DFT results

Formula, Space group, System, Functional, Volume [Å³/atom], expt.
barium nitride, No. 167, -, CAM-B3LYP, 27.1, -
Sn₃SeS₅, No. 146, -, rVV10, 24.2, -
Zn₄SO₃, No. 215, -, r²SCAN, 13.5, -
TaV3Si2C2, P3m1, -, MACE-MPA-0 (machine-learned potential), 12.0, -
W3Cu2, I4/mmm, -, HSE, 14.3, -
MgZn3O4, P-4m2, +1% biaxial strain in the (001) plane, r²SCAN, 11.9, -
W3MoSi8, P4/mmm, -, r2SCAN+SOC, 13.4, -
antiperovskite InTi₃N, -, -, PET-OMat-S (machine-learned potential), 14.9, -
nickel carbodiimide, No. 187, under an applied pressure of 16 GPa, BEEF-vdW, 9.0, "NiCN2 (P63/mmc) at ambient pressure: volume 9.98 Å³/atom (293 K, diffraction)"
NbCu₃S₃Se, No. 160, -, GGA-PBEsol, 20.4, -
SnGe₂C₅, No. 160, -, r²SCAN, 11.7, -
Ag3PO4, P-3m1, +0.5% uniaxial strain along [11-20], r2SCAN+D4, 13.6, unstrained Ag3PO4 (P-43n): volume 13.68 Å³/atom (diffraction)